Relaxed structures from a DFT study of Pd on Y's site in Y3Al5O12 (Ia-3d)

They can include metastable forms and reference structures, such as a clean host or a free molecule. Learned potentials proposed many of the starting structures, and made any amorphous part.

A periodic cell (Al20O48PdY11, charge +3, atomic moments summing to 1.9 μB), relaxed in r2SCAN with forces of up to 0.20 eV/Å left:
80
Lattice="6.0052 6.0052 -6.0052 6.0052 6.0052 6.0052 6.0052 -6.0052 -6.0052" pbc="T T T"
O 11.711 0.663 -10.256
Al 9.045 -2.956 -9.031
Al 10.567 0.021 -9.038
O 13.225 2.404 -8.598
O 9.423 1.222 -8.411
Al 11.958 3.003 -7.48
O 8.413 3.377 -7.158
O 7.787 -0.367 -6.623
O 6.669 -4.29 -6.352
O 11.421 1.743 -6.396
O 12.558 4.222 -6.36
Al 9.004 -1.48 -6.007
Y 9.008 1.467 -6.034
Y 14.939 4.526 -6.046
Al 11.965 6.006 -5.968
Al 9.106 4.366 -5.887
O 6.551 1.778 -5.704
O 10.251 -0.373 -5.443
O 13.745 6.393 -5.403
O 8.403 -2.631 -4.798
O 14.469 2.663 -4.803
O 9.793 3.242 -4.759
Al 5.896 2.997 -4.649
O 7.751 4.942 -4.618
Y 6.002 -2.961 -4.516
Y 12.076 2.96 -4.489
O 6.366 -0.596 -4.23
O 12.406 0.591 -4.213
O 11.604 5.401 -4.209
O 7.408 3.692 -3.876
O 8.609 1.231 -3.591
O 15.426 4.82 -3.614
O 9.21 7.147 -3.611
O 4.875 2.451 -3.362
O 13.234 8.419 -3.372
Al 3.005 -2.996 -3.002
Al 9.008 -2.957 -3.008
Y 4.487 -0.014 -3.04
Al 7.471 0.011 -2.994
Y 10.503 -0.009 -3.04
Al 9.132 2.954 -3.009
Al 10.465 5.978 -3.003
Y 13.511 6.011 -3.007
Pd 7.548 6.278 -2.809
O 4.791 -2.379 -2.639
O 10.84 2.372 -2.587
O 13.269 3.603 -2.624
O 8.606 -1.215 -2.414
O 2.673 1.254 -2.408
O 9.284 4.803 -2.372
O 5.864 5.416 -1.932
O 6.309 0.586 -1.769
O 11.597 6.599 -1.811
Y 12.01 9.004 -1.552
Y 6.029 2.965 -1.484
Al 12.072 2.979 -1.487
O 8.337 2.657 -1.294
O 9.618 8.649 -1.259
O 3.662 3.415 -1.22
O 10.128 0.416 -0.642
O 7.796 6.447 -0.617
O 4.066 -0.336 -0.482
O 11.42 4.193 -0.383
Al 11.793 0.049 -0.063
Y 3.015 1.594 -0.093
Al 8.919 1.537 -0.023
Y 8.998 4.512 0.005
Al 6.028 6.019 0.012
Al 12.002 5.997 -0.028
Al 9.061 7.544 -0.014
O 6.62 4.232 0.335
O 11.332 10.276 0.308
O 5.366 1.817 0.368
O 10.211 6.366 0.606
O 9.591 2.64 1.183
Al 6.022 3.026 1.491
O 8.627 4.79 2.417
O 4.775 3.598 2.604
Al 7.527 6.025 3.033
O 6.399 5.445 4.278

A periodic cell (Al20O48PdY11, charge +2, atomic moments summing to 0.9 μB), relaxed in r2SCAN with forces of up to 0.18 eV/Å left:
80
Lattice="6.0052 6.0052 -6.0052 6.0052 6.0052 6.0052 6.0052 -6.0052 -6.0052" pbc="T T T"
O 11.828 0.601 -10.155
Al 10.53 0.015 -9.039
Al 9.018 2.988 -9.002
O 13.2 2.304 -8.531
O 9.408 1.208 -8.417
Al 11.927 3.008 -7.435
O 8.439 3.332 -7.227
O 7.776 -0.376 -6.594
O 6.594 -4.205 -6.373
O 12.607 4.209 -6.354
O 11.38 1.773 -6.326
Al 8.987 -1.519 -5.986
Y 8.981 1.49 -5.982
Al 9.037 4.485 -6.028
Y 15.021 4.507 -5.986
Al 12 6.005 -5.99
Al 11.976 0.007 -5.941
O 6.605 1.809 -5.615
O 7.795 5.619 -5.599
O 10.216 -0.388 -5.394
O 13.789 6.364 -5.386
O 8.391 -2.672 -4.755
O 14.428 2.632 -4.784
O 9.602 3.38 -4.771
Y 6.017 -2.964 -4.532
Y 12.014 3.017 -4.481
Al 6.025 3.059 -4.493
O 6.37 -0.614 -4.22
O 12.402 0.605 -4.223
O 11.595 5.414 -4.197
O 8.626 1.213 -3.592
O 15.42 4.799 -3.613
O 9.14 7.107 -3.513
O 4.824 2.415 -3.362
O 13.24 8.406 -3.379
O 7.238 3.685 -3.329
Y 4.508 0.01 -2.993
Al 7.491 -0.003 -2.998
Y 10.5 -0.004 -2.997
Al 3.022 3.011 -2.996
Al 8.985 2.993 -3.001
Al 10.461 6.004 -2.982
Y 13.506 6.011 -2.994
Al 9.035 9.017 -2.984
Pd 7.351 6.32 -2.695
O 4.824 -2.402 -2.647
O 10.781 2.419 -2.623
O 13.233 3.621 -2.635
O 8.607 -1.246 -2.402
O 2.639 1.222 -2.394
O 9.395 4.748 -2.304
O 6.381 0.615 -1.775
O 5.727 5.512 -1.805
O 11.608 6.628 -1.787
Y 6.027 2.959 -1.487
Al 12.016 3.013 -1.504
Y 12.035 9.011 -1.495
O 8.398 2.624 -1.192
O 3.627 3.395 -1.211
O 9.615 8.647 -1.223
O 7.816 6.397 -0.653
O 4.244 -0.384 -0.619
O 10.246 0.368 -0.555
O 11.383 4.232 -0.385
Al 0.046 -0.02 -0.041
Y 2.968 1.467 -0.033
Al 9.005 1.487 0.015
Al 12.002 6.026 0.006
Al 9.062 7.533 0.011
Y 8.991 4.475 0.065
O 5.369 1.777 0.4
O 6.596 4.235 0.362
O 11.411 10.246 0.37
O 10.211 6.36 0.617
O 9.653 2.604 1.227
Al 6.011 2.997 1.502
O 8.651 4.779 2.407
O 4.775 3.55 2.632
Al 7.521 6 3.007
O 6.347 5.388 4.174

A periodic cell (Al20O48PdY11, atomic moments summing to 0.9 μB), relaxed in r2SCAN with forces of up to 0.19 eV/Å left:
80
Lattice="6.0052 6.0052 -6.0052 6.0052 6.0052 6.0052 6.0052 -6.0052 -6.0052" pbc="T T T"
O 11.592 0.694 -10.322
Al 10.592 0.04 -9.059
Al 9.006 -2.976 -9.006
O 13.181 2.404 -8.609
O 9.401 1.212 -8.416
Al 11.945 3.027 -7.488
O 8.395 3.354 -7.243
O 7.771 -0.379 -6.612
O 6.593 -4.189 -6.434
O 11.373 1.805 -6.362
O 12.592 4.23 -6.375
Al 6.007 -6.002 -6.004
Al 8.992 -1.511 -6.014
Al 11.999 0.028 -5.99
Y 8.982 1.502 -6.017
Al 8.981 4.506 -6.03
Y 15.012 4.532 -5.998
O 6.572 1.78 -5.684
O 10.227 -0.376 -5.462
O 7.768 5.649 -5.55
O 13.78 6.377 -5.393
O 8.39 -2.651 -4.791
O 14.406 2.685 -4.776
O 9.584 3.382 -4.808
Y 5.969 -3.043 -4.539
Al 5.968 2.981 -4.528
Y 11.984 3.029 -4.502
O 6.358 -0.601 -4.227
O 12.345 0.627 -4.206
O 11.588 5.406 -4.216
O 8.658 1.178 -3.638
O 15.423 4.815 -3.585
O 9.267 7.203 -3.519
O 4.746 2.382 -3.392
O 7.19 3.413 -3.395
O 13.208 8.403 -3.386
Al 8.99 -2.959 -2.998
Y 4.482 0.005 -3.009
Al 7.488 0.009 -3.02
Y 10.491 0.009 -3.002
Al 8.933 3.002 -3.039
Al 10.451 5.967 -2.991
Y 13.518 6.01 -3.005
O 4.774 -2.387 -2.655
O 10.748 2.474 -2.651
Pd 7.638 6.339 -2.681
O 13.212 3.641 -2.645
O 8.605 -1.22 -2.404
O 2.607 1.227 -2.403
O 9.208 4.831 -2.396
O 5.837 5.522 -1.863
O 6.367 0.614 -1.796
O 11.6 6.586 -1.806
Y 6.028 3.01 -1.552
Al 11.983 3.037 -1.525
Y 12.004 9.022 -1.516
O 8.386 2.632 -1.214
O 3.613 3.389 -1.229
O 9.591 8.657 -1.214
O 4.212 -0.376 -0.627
O 10.196 0.376 -0.646
O 7.783 6.455 -0.473
O 11.358 4.229 -0.384
Al 5.975 0.011 -0.007
Y 2.937 1.472 -0.041
Al 8.994 1.505 -0.006
Y 8.965 4.509 0.003
Al 11.989 6.002 -0.011
Al 9.048 7.558 0.052
O 5.361 1.782 0.373
O 6.583 4.23 0.35
O 11.375 10.218 0.357
O 10.216 6.376 0.609
O 9.572 2.655 1.204
Al 5.987 3.002 1.479
O 8.611 4.801 2.391
O 4.758 3.583 2.614
Al 8.994 3.003 2.992
Al 7.481 6.013 3.006
O 6.328 5.385 4.186

A periodic cell (Al20O48PdY11, charge -1, atomic moments summing to 1.9 μB), relaxed in r2SCAN with forces of up to 0.19 eV/Å left:
80
Lattice="6.0052 6.0052 -6.0052 6.0052 6.0052 6.0052 6.0052 -6.0052 -6.0052" pbc="T T T"
O 11.573 0.666 -10.313
Al 10.568 0.006 -9.051
O 13.216 2.501 -8.634
O 9.389 1.205 -8.432
Al 11.979 3.028 -7.511
O 8.401 3.35 -7.245
O 7.786 -0.379 -6.633
O 6.612 -4.211 -6.421
O 11.391 1.796 -6.39
O 12.603 4.223 -6.372
Al 9.002 -1.513 -6.032
Al 11.995 -0.002 -6.025
Y 8.995 1.493 -6.03
Al 8.995 4.499 -6.031
Y 15.02 4.518 -6.02
Al 6.016 5.999 -6
O 6.587 1.771 -5.688
O 7.777 5.629 -5.532
O 10.221 -0.378 -5.443
O 13.798 6.367 -5.404
O 8.391 -2.63 -4.811
O 14.409 2.658 -4.801
O 9.612 3.365 -4.822
Y 5.996 -3.058 -4.524
Al 5.992 2.973 -4.531
Y 11.991 3.007 -4.51
O 6.368 -0.596 -4.236
O 12.359 0.61 -4.231
O 11.619 5.4 -4.232
O 8.667 1.178 -3.648
O 15.396 4.792 -3.61
O 9.374 7.242 -3.619
O 4.761 2.379 -3.403
O 7.218 3.418 -3.401
O 13.213 8.395 -3.394
Al 9.002 -2.995 -3.021
Y 4.491 -0.003 -3.019
Al 7.507 -0.002 -3.027
Y 10.509 -0.001 -3.011
Al 8.973 3.004 -3.032
Al 15.012 3.004 -3.013
Al 10.457 5.983 -3.02
Y 13.509 6.005 -3.016
O 4.77 -2.397 -2.655
O 10.784 2.407 -2.653
O 13.218 3.617 -2.654
Pd 7.584 6.248 -2.723
O 8.643 -1.212 -2.411
O 2.617 1.211 -2.423
O 9.358 4.755 -2.386
O 6.374 0.59 -1.808
O 5.673 5.405 -1.808
O 11.616 6.583 -1.812
Y 6.024 3.033 -1.556
Al 12 3.01 -1.523
Y 12.006 9.008 -1.528
O 8.399 2.612 -1.223
O 3.6 3.359 -1.234
O 9.611 8.64 -1.225
O 4.222 -0.382 -0.63
O 10.212 0.365 -0.643
O 7.776 6.421 -0.527
O 11.399 4.208 -0.377
Al 5.993 0.005 -0.018
Y 2.969 1.467 0.01
Al 9.01 1.493 -0.01
Y 8.99 4.507 -0.043
Al 11.999 5.99 -0.022
Al 9.03 7.527 0.013
O 5.402 1.784 0.338
O 6.609 4.217 0.351
O 11.388 10.204 0.352
O 10.221 6.368 0.587
O 9.582 2.653 1.19
Al 5.997 2.995 1.47
O 8.622 4.79 2.387
O 4.784 3.604 2.605
Al 9 2.997 2.979
Al 7.489 6.002 2.988
O 6.35 5.38 4.186

A periodic cell (Al20O48PdY11, charge -1, atomic moments summing to 1.9 μB), relaxed in r2SCAN with forces of up to 0.17 eV/Å left:
80
Lattice="6.0052 6.0052 -6.0052 6.0052 6.0052 6.0052 6.0052 -6.0052 -6.0052" pbc="T T T"
Al 12 0.005 -11.974
O 11.578 0.682 -10.262
Al 10.547 0.008 -9.026
O 13.207 2.581 -8.632
O 9.37 1.21 -8.412
Al 11.972 3.041 -7.504
O 8.38 3.363 -7.222
O 7.771 -0.372 -6.624
O 6.603 -4.206 -6.391
O 11.379 1.8 -6.39
O 12.575 4.234 -6.348
Al 8.992 -1.504 -6.028
Al 11.99 0.005 -6.036
Y 8.982 1.498 -6.018
Al 8.972 4.504 -6.002
Y 14.996 4.518 -6.005
O 6.566 1.775 -5.677
O 10.213 -0.372 -5.439
O 7.755 5.627 -5.446
O 13.781 6.379 -5.393
O 8.39 -2.615 -4.801
O 14.385 2.651 -4.797
O 9.601 3.368 -4.802
Y 5.992 -3.037 -4.491
Al 5.973 2.973 -4.518
Y 11.981 3.005 -4.502
O 6.35 -0.587 -4.223
O 12.353 0.61 -4.228
O 11.602 5.412 -4.217
O 8.654 1.18 -3.642
O 15.375 4.799 -3.603
O 9.349 7.244 -3.614
O 4.742 2.387 -3.39
O 7.208 3.405 -3.392
O 13.198 8.401 -3.374
Al 8.97 -2.984 -3
Y 4.476 0.005 -3.004
Al 7.492 0.003 -3.011
Y 10.496 0.006 -3.002
Al 8.964 2.989 -3.019
Al 14.993 3.005 -3.004
Al 10.449 6.003 -3.009
Y 13.494 6.007 -3.005
Pd 7.59 6.087 -2.839
O 4.741 -2.383 -2.631
O 10.773 2.409 -2.637
O 13.199 3.617 -2.642
O 8.647 -1.183 -2.384
O 2.601 1.215 -2.408
O 9.344 4.768 -2.384
O 6.354 0.592 -1.793
O 5.639 5.363 -1.802
O 11.601 6.596 -1.799
Y 6.005 3.028 -1.54
Al 11.988 3.011 -1.503
Y 11.988 9.018 -1.512
O 8.388 2.617 -1.214
O 3.579 3.359 -1.224
O 9.603 8.651 -1.215
O 4.189 -0.368 -0.603
O 10.206 0.374 -0.601
O 7.756 6.417 -0.579
O 11.382 4.218 -0.367
Al 5.976 0.012 0
Y 2.949 1.487 0.025
Al 8.995 1.506 0.009
Y 8.964 4.507 -0.027
Al 11.979 5.999 -0.012
Al 8.994 7.526 -0.001
O 5.382 1.792 0.357
O 6.599 4.22 0.364
O 11.376 10.216 0.374
O 10.189 6.372 0.594
O 9.567 2.66 1.212
Al 5.985 3.002 1.488
O 8.606 4.798 2.4
O 4.767 3.61 2.618
Al 8.983 3.006 2.997
Al 7.474 6.009 3
O 6.342 5.397 4.21

A periodic cell (Al20O48PdY11, charge -3), relaxed in r2SCAN with forces of up to 0.12 eV/Å left:
80
Lattice="6.0052 6.0052 -6.0052 6.0052 6.0052 6.0052 6.0052 -6.0052 -6.0052" pbc="T T T"
O 11.421 0.638 -10.374
Al 10.578 -0.026 -9.007
O 13.284 2.64 -8.569
O 9.39 1.195 -8.425
Al 12.015 3.047 -7.485
O 8.431 3.308 -7.248
O 7.818 -0.373 -6.614
O 6.606 -4.229 -6.425
O 11.403 1.811 -6.379
O 12.608 4.238 -6.321
Al 9.022 4.473 -6.058
Al 9.035 -1.511 -6.018
Al 6.016 -0.023 -5.989
Y 9.023 1.485 -6.008
Y 15.029 4.517 -5.988
O 6.616 1.784 -5.665
O 7.729 5.546 -5.722
O 10.228 -0.364 -5.395
O 13.821 6.371 -5.377
O 8.413 -2.583 -4.776
O 14.415 2.662 -4.781
O 9.626 3.374 -4.813
Y 6.082 -3.148 -4.457
Al 6.01 2.986 -4.511
Y 12.006 3.002 -4.486
O 6.391 -0.565 -4.205
O 12.363 0.635 -4.206
O 11.635 5.42 -4.205
O 8.666 1.202 -3.636
O 15.384 4.768 -3.571
O 9.698 7.435 -3.623
Pd 7.662 6.321 -3.502
O 4.781 2.393 -3.378
O 7.238 3.436 -3.386
O 13.204 8.381 -3.369
Al 9.036 -2.964 -2.985
Y 4.506 -0.005 -2.998
Al 7.527 0.011 -2.996
Y 10.513 0.019 -3.022
Al 3.004 2.988 -2.977
Al 8.998 3.037 -3.001
Al 10.453 6.004 -2.977
Y 13.513 5.996 -2.994
O 4.786 -2.408 -2.629
O 10.805 2.384 -2.638
O 13.211 3.615 -2.627
O 8.681 -1.169 -2.366
O 2.628 1.205 -2.434
O 9.517 4.694 -2.308
O 6.385 0.575 -1.783
O 11.656 6.57 -1.76
O 5.538 5.336 -1.709
Al 11.99 3.02 -1.49
Y 6.03 3.082 -1.526
Y 12.004 9.002 -1.513
O 8.394 2.605 -1.211
O 3.572 3.312 -1.191
O 9.65 8.656 -1.181
O 10.199 0.373 -0.667
O 4.241 -0.381 -0.595
O 7.796 6.387 -0.423
O 11.456 4.194 -0.297
Y 8.998 4.53 -0.07
Al 6.008 0.021 0.015
Al 11.983 -0.007 -0.036
Al 9.022 1.505 0.011
Al 6.035 6.007 -0.039
Al 9.018 7.516 0.022
Y 2.952 1.44 0.141
O 5.455 1.8 0.322
O 6.622 4.214 0.397
O 11.374 10.197 0.362
O 10.248 6.385 0.617
O 9.568 2.669 1.206
Al 5.986 2.993 1.499
O 8.636 4.783 2.429
O 4.826 3.705 2.632
Al 9.018 2.985 2.98
Al 7.494 6 2.996
O 6.323 5.375 4.161

A periodic cell (Al20O48PdY11, charge -3), relaxed in r2SCAN with forces of up to 0.21 eV/Å left:
80
Lattice="6.0052 6.0052 -6.0052 6.0052 6.0052 6.0052 6.0052 -6.0052 -6.0052" pbc="T T T"
O 11.377 0.631 -10.4
Al 10.569 -0.025 -9.008
O 13.282 2.696 -8.558
O 9.387 1.201 -8.425
Al 12.003 3.06 -7.478
O 8.423 3.312 -7.249
O 7.813 -0.37 -6.617
O 6.601 -4.23 -6.432
O 11.397 1.816 -6.378
O 12.596 4.249 -6.314
Al 9.016 4.477 -6.061
Al 9.033 -1.507 -6.021
Al 6.01 -0.021 -5.99
Y 9.017 1.485 -6.006
Y 15.024 4.521 -5.995
O 6.609 1.784 -5.666
O 7.735 5.557 -5.699
O 10.223 -0.36 -5.393
O 13.82 6.375 -5.381
O 8.412 -2.575 -4.776
O 14.41 2.666 -4.785
O 9.621 3.378 -4.816
Y 6.079 -3.149 -4.458
Al 6.003 2.986 -4.512
Y 12.001 3.006 -4.484
O 6.384 -0.564 -4.206
O 12.357 0.638 -4.207
O 11.631 5.424 -4.202
O 8.662 1.206 -3.639
O 15.375 4.767 -3.571
O 9.639 7.398 -3.631
O 4.773 2.393 -3.38
O 7.227 3.432 -3.385
Pd 7.506 6.42 -3.42
O 13.203 8.385 -3.37
Al 9.034 -2.963 -2.991
Y 4.5 0 -3.001
Al 7.524 0.013 -2.998
Y 10.508 0.024 -3.024
Al 2.997 2.989 -2.979
Al 8.988 3.045 -3.005
Al 10.45 6.007 -2.975
Y 13.51 6 -2.996
O 4.776 -2.404 -2.629
O 10.796 2.392 -2.64
O 13.206 3.617 -2.629
O 8.688 -1.159 -2.369
O 2.623 1.207 -2.434
O 9.492 4.71 -2.325
O 6.38 0.577 -1.785
O 11.648 6.576 -1.762
O 5.521 5.331 -1.705
Al 11.985 3.021 -1.493
Y 6.025 3.083 -1.526
Y 12 8.999 -1.515
O 8.394 2.608 -1.213
O 3.566 3.31 -1.192
O 9.646 8.654 -1.186
O 10.195 0.374 -0.684
O 4.233 -0.373 -0.597
O 7.786 6.391 -0.428
O 11.447 4.198 -0.305
Y 8.99 4.534 -0.078
Al 6 0.029 0.016
Al 11.984 -0.009 -0.039
Al 9.026 1.508 0.009
Al 6.026 6.01 -0.039
Al 9.01 7.518 0.019
Y 2.93 1.454 0.148
O 5.446 1.803 0.326
O 6.619 4.218 0.397
O 11.372 10.195 0.357
O 10.241 6.387 0.613
O 9.566 2.679 1.202
Al 5.988 2.996 1.497
O 8.632 4.788 2.426
O 4.819 3.687 2.631
Al 9.013 2.988 2.976
Al 7.49 6.003 2.992
O 6.324 5.373 4.162

A periodic cell (Al20O48PdY11, charge -1, atomic moments summing to 1.9 μB), relaxed in r2SCAN with forces of up to 0.14 eV/Å left:
80
Lattice="6.0052 6.0052 -6.0052 6.0052 6.0052 6.0052 6.0052 -6.0052 -6.0052" pbc="T T T"
O 11.666 0.665 -10.235
Al 10.58 0.003 -9.01
Al 15.007 3.002 -9.004
O 13.252 2.535 -8.609
O 9.409 1.208 -8.418
Al 12.011 3.028 -7.495
O 8.422 3.348 -7.234
O 7.804 -0.368 -6.626
O 6.621 -4.21 -6.393
O 11.403 1.798 -6.382
O 12.612 4.233 -6.35
Al 9.021 -1.504 -6.025
Y 9.022 1.496 -6.011
Al 9.025 4.49 -6.028
Y 15.025 4.515 -6.007
Al 6.028 6.001 -6.002
O 6.608 1.778 -5.675
O 7.783 5.604 -5.525
O 10.244 -0.377 -5.434
O 13.808 6.38 -5.396
O 8.411 -2.615 -4.8
O 14.427 2.669 -4.784
O 9.633 3.377 -4.8
Y 6.041 -3.016 -4.488
Al 6.001 2.976 -4.526
Y 12.013 3.006 -4.501
O 6.393 -0.59 -4.223
O 12.358 0.625 -4.198
O 11.626 5.414 -4.211
O 9.37 7.233 -3.666
O 8.679 1.191 -3.631
O 15.415 4.807 -3.6
O 4.78 2.393 -3.385
O 7.238 3.436 -3.405
O 13.232 8.398 -3.377
Pd 7.522 6.061 -3.064
Al 3.019 -3.004 -3.013
Y 4.513 0.004 -3.009
Al 7.525 0.005 -3.007
Y 10.517 0.004 -3.008
Al 3.016 3.013 -3.003
Al 8.994 3.017 -3.013
Al 10.456 6.005 -3.007
Y 13.521 6.009 -3.008
O 4.791 -2.387 -2.631
O 10.792 2.429 -2.628
O 13.231 3.62 -2.637
O 8.669 -1.194 -2.385
O 2.632 1.218 -2.413
O 9.346 4.801 -2.365
O 6.39 0.594 -1.792
O 5.681 5.361 -1.8
O 11.626 6.6 -1.806
Y 6.044 3.029 -1.531
Al 12.016 3.019 -1.5
Y 12.014 9.008 -1.513
O 8.415 2.623 -1.211
O 3.612 3.364 -1.225
O 9.633 8.639 -1.213
O 4.231 -0.371 -0.614
O 10.242 0.381 -0.587
O 11.417 4.225 -0.365
O 7.79 6.407 -0.449
Al 6.006 0.01 0.001
Y 2.984 1.488 0.012
Al 9.022 1.512 0.011
Y 8.985 4.531 -0.029
Al 6.035 6.014 -0.02
Al 12.014 6.003 -0.012
Al 9.028 7.526 0.021
O 5.411 1.786 0.354
O 6.617 4.213 0.377
O 11.402 10.219 0.368
O 10.247 6.385 0.606
O 9.619 2.648 1.216
Al 6.01 2.991 1.49
O 8.64 4.793 2.406
O 4.789 3.59 2.621
Al 7.505 6.009 2.996
O 6.364 5.388 4.199

A periodic cell (Al20O48PdY11, charge -3), relaxed in r2SCAN with forces of up to 0.11 eV/Å left:
80
Lattice="6.0052 6.0052 -6.0052 6.0052 6.0052 6.0052 6.0052 -6.0052 -6.0052" pbc="T T T"
O 11.534 0.674 -10.31
Al 9.012 -2.984 -8.992
Al 10.57 0.03 -9.017
O 13.235 2.574 -8.632
O 9.37 1.242 -8.448
Al 12.009 3.024 -7.506
O 8.404 3.345 -7.237
O 7.81 -0.361 -6.642
O 6.615 -4.21 -6.411
O 11.37 1.818 -6.372
O 12.616 4.226 -6.354
Al 9.018 -1.499 -6.024
Al 11.981 0.012 -5.977
Y 9.017 1.49 -6.028
Al 9.011 4.499 -6.036
Y 15.021 4.527 -6.01
Al 6.028 6.008 -5.974
O 6.596 1.768 -5.702
O 7.788 5.626 -5.591
O 13.816 6.384 -5.404
O 10.195 -0.369 -5.341
O 8.392 -2.602 -4.804
O 14.429 2.7 -4.769
O 9.644 3.36 -4.831
Y 6.025 -3.079 -4.487
Al 6.001 2.957 -4.538
Y 12 3.017 -4.498
O 11.649 5.444 -4.254
O 6.381 -0.571 -4.23
O 12.322 0.634 -4.17
O 9.502 7.313 -3.699
O 8.68 1.171 -3.648
O 15.39 4.812 -3.594
O 7.272 3.351 -3.455
O 4.777 2.411 -3.386
O 13.206 8.399 -3.386
Y 4.502 0.009 -3.015
Al 7.524 -0.007 -3.017
Y 10.504 -0.014 -2.99
Al 9.03 2.968 -3.027
Al 10.45 6.01 -3.038
Y 13.507 6.015 -3.021
Al 8.988 8.975 -3.012
O 4.775 -2.388 -2.634
O 10.824 2.312 -2.641
O 13.201 3.632 -2.643
Pd 7.608 5.66 -2.538
O 8.661 -1.201 -2.378
O 2.623 1.223 -2.436
O 9.675 4.593 -2.388
O 6.387 0.569 -1.809
O 11.631 6.595 -1.811
Y 6.076 3.151 -1.56
O 5.4 5.375 -1.638
Al 11.987 3.016 -1.508
Y 12 9.011 -1.528
O 8.409 2.586 -1.237
O 3.559 3.339 -1.212
O 9.62 8.641 -1.199
O 4.238 -0.377 -0.623
O 10.221 0.367 -0.619
O 11.455 4.209 -0.332
O 7.728 6.466 -0.296
Y 8.948 4.567 -0.153
Al 6.011 0.028 -0.027
Al 9.03 1.515 0.004
Al 12.006 5.986 -0.023
Al 9.017 7.542 0.047
Y 2.985 1.476 0.062
O 5.442 1.815 0.293
O 6.6 4.232 0.413
O 11.397 10.202 0.364
O 10.24 6.389 0.588
O 9.572 2.698 1.183
Al 5.98 2.989 1.484
O 8.626 4.804 2.427
O 4.791 3.622 2.63
Al 9.003 3.022 2.969
Al 7.486 6.013 3.003
O 6.347 5.372 4.197

A periodic cell (Al40O96PdY23, charge -1, atomic moments summing to 1.9 μB), relaxed in r2SCAN with forces of up to 0.11 eV/Å left:
160
Lattice="0 0 -12.0104 0 12.0104 0 12.0104 0 0" pbc="T T T"
Y 2.966 1.465 -11.972
Y 9.008 4.502 -12.008
Y 3.002 7.498 -12.003
Y 9.021 10.509 -12.006
Al 0.021 12.003 -11.996
Al 6 12.008 -12.003
O 0.596 7.782 -11.669
O 5.402 1.784 -11.633
O 6.612 4.213 -11.639
O 11.392 10.21 -11.647
O 1.78 11.629 -11.559
O 7.793 0.366 -11.401
O 4.224 5.625 -11.415
O 10.217 6.375 -11.408
O 9.595 2.641 -10.8
O 2.393 3.377 -10.787
O 8.399 8.641 -10.797
O 3.621 9.371 -10.809
Y 0.003 2.959 -10.506
Al 6.007 2.998 -10.506
Y 5.993 9.013 -10.51
Al 12.008 8.991 -10.52
O 11.616 0.656 -10.281
O 0.371 5.41 -10.225
O 6.378 6.606 -10.225
O 5.618 11.409 -10.215
O 3.356 1.234 -9.602
O 8.637 4.794 -9.613
O 2.666 7.192 -9.631
O 9.396 10.804 -9.609
O 7.221 2.396 -9.371
O 4.794 3.608 -9.374
O 10.777 8.396 -9.388
O 1.223 9.455 -9.39
Y 7.507 0.001 -9.007
Al 10.571 0.01 -9.032
Al 3.008 3.014 -9.003
Al 9.009 2.999 -9.011
Al 1.51 6.008 -9.013
Y 4.511 6.011 -9.008
Al 7.509 6.007 -9.006
Y 10.515 6.014 -9.013
Al 2.981 9.021 -9.017
Al 9.014 9.016 -9.011
Al 4.444 11.987 -8.999
Pd 1.508 0.29 -8.713
O 1.215 2.504 -8.599
O 10.78 3.616 -8.639
O 4.796 8.388 -8.641
O 7.221 9.618 -8.643
O 9.397 1.211 -8.411
O 2.648 4.801 -8.389
O 8.635 7.224 -8.398
O 3.393 10.74 -8.354
O 5.617 0.597 -7.797
O 6.38 5.4 -7.789
O 0.374 6.598 -7.795
O 11.66 11.417 -7.775
Y 6.004 2.995 -7.505
Al 11.978 3.035 -7.487
Y 0.037 9.047 -7.544
Al 6.005 9.008 -7.512
O 3.621 2.643 -7.206
O 8.402 3.371 -7.22
O 2.396 8.616 -7.208
O 9.612 9.386 -7.224
O 10.22 5.637 -6.612
O 4.224 6.373 -6.597
O 7.793 11.648 -6.612
O 1.788 0.411 -6.505
O 11.393 1.802 -6.365
O 0.597 4.231 -6.355
O 6.611 7.792 -6.377
O 5.417 10.219 -6.368
Al 12.006 0.006 -5.995
Al 3.036 1.523 -5.973
Y 9.009 1.503 -6.014
Y 3.003 4.513 -6.002
Al 9.005 4.507 -6.007
Al 0 6.017 -6.008
Al 6.009 6.005 -6.004
Al 3.009 7.506 -5.994
Y 9.017 7.515 -6.014
Y 2.999 10.513 -6.047
Al 9.008 10.513 -6.011
Al 6.005 12.008 -6.01
O 11.408 7.796 -5.65
O 6.611 1.788 -5.637
O 5.406 4.217 -5.632
O 0.611 10.232 -5.632
O 4.233 0.369 -5.392
O 7.794 5.64 -5.4
O 1.792 6.375 -5.391
O 10.22 11.645 -5.401
O 2.407 2.654 -4.778
O 9.608 3.376 -4.792
O 3.615 8.647 -4.791
O 8.402 9.38 -4.795
Y 0 3.007 -4.495
Al 6.01 3.001 -4.502
Al 0 9.008 -4.517
Y 6.006 9.011 -4.507
O 0.356 0.619 -4.207
O 11.639 5.408 -4.219
O 5.639 6.609 -4.215
O 6.377 11.406 -4.215
O 8.635 1.22 -3.609
O 3.375 4.79 -3.6
O 9.374 7.221 -3.613
O 2.632 10.793 -3.599
O 4.794 2.397 -3.372
O 7.22 3.609 -3.369
O 1.214 8.399 -3.383
O 10.79 9.604 -3.384
Al 7.506 0.003 -3.001
Y 10.503 0 -2.997
Al 3.003 3.001 -2.991
Al 9.005 3.004 -3.003
Y 1.502 6.005 -3.003
Al 4.507 6.003 -3
Y 7.507 6.006 -3.002
Al 10.507 6.008 -3.006
Al 3.004 9.007 -3.008
Al 9.008 9.009 -3.006
Al 1.494 12.006 -3
Y 4.499 12.006 -2.994
O 10.79 2.412 -2.635
O 1.212 3.618 -2.634
O 7.223 8.402 -2.636
O 4.797 9.611 -2.634
O 2.63 1.213 -2.411
O 9.375 4.794 -2.4
O 3.373 7.216 -2.406
O 8.635 10.794 -2.403
O 6.379 0.61 -1.785
O 5.64 5.396 -1.788
O 11.641 6.602 -1.793
O 0.338 11.388 -1.816
Y 5.997 2.994 -1.494
Al 12.006 3.014 -1.502
Y 0.001 9.016 -1.51
Al 6.01 9.008 -1.5
O 8.403 2.632 -1.216
O 3.606 3.358 -1.212
O 9.608 8.636 -1.22
O 2.407 9.35 -1.226
O 10.217 0.367 -0.623
O 1.79 5.625 -0.61
O 7.791 6.373 -0.607
O 4.237 11.63 -0.612
O 0.608 1.8 -0.393
O 11.398 4.218 -0.362
O 5.406 7.789 -0.373
O 6.614 10.222 -0.368
Al 9.01 1.497 -0.001
Al 3.003 4.492 -0.001
Al -0.001 6 -0.001
Al 6.005 6.003 0
Al 9.004 7.509 -0.001
Al 3.005 10.5 -0.016
